Computed values

Mo₂O₂Br₇Cl (space group No. 1)
functional: r²SCAN+D3(BJ)
formation energy per atom: -1.13 eV per atom

gamma-nickel(II) orthosilicate
functional: LDA
remark: doubtful: it includes the strain energy of another functional's geometry
formation energy per atom: -1.69 eV per atom
experiment: formation enthalpy -1390 kJ/mol (powder, 298.15 K)

Ga2In5P7 (space group Imm2)
functional: PBEsol
m_e*: 0.06 m₀

intermetallic Sc₂FeRuIn₂ (space group No. 38)
functional: MACE-MPA-0 (machine-learned potential)
cell volume per atom: 18.3 Å^3/atom

NbC (space group P-62m)
functional: HSE06
cell volume per atom: 12.0 Å^3/atom
experiment: NbC (Fm-3m): volume 11.16 Å³/atom (diffraction)

YFe2Ga2C (space group P4/mmm)
functional: HSE06
N(E) within ~0.2 eV of E_F: 0.267 states/eV per atom
shear modulus (VRH average): 120.1 GPa
isotropic Young's modulus in the Voigt–Reuss–Hill (VRH) scheme: 290.8 GPa
elastic stiffness c11: 358.2 GPa
elastic stiffness c12: 125.9 GPa
elastic stiffness c13: 83.64 GPa

Sc₄TiO₈ (scandium titanium oxide) (space group No. 12)
functional: r²SCAN
softest optical mode frequency at q = 0 (negative if unstable): -203.1 1/cm
average ε_∞: 4.456
mean long-wavelength refractive index: 2.111

In₂Al₂AsP₃ (space group No. 156)
functional: r²SCAN
softest optical mode frequency at q = 0 (negative if unstable): 45.16 1/cm

K2NiF4-type Ba₂ZrO₄, uniaxially strained by -1% along [100]
functional: vdW-DF
calculated minimum direct band gap: 3.278 eV

In5GaP5As (space group P3m1), -2% biaxial strain in the (11-20) plane
functional: GFN1-xTB (tight binding)
softest optical mode frequency at q = 0 (negative if unstable): 19.90 1/cm

intermetallic W₃V (space group No. 63), at the lattice parameters of Nb₃V
functional: HISS
N(E) within ~0.2 eV of E_F: 0.345 states/eV per atom

VS (vanadium monosulfide) (space group No. 62)
functional: AM05
calculated band gap: 0.00 eV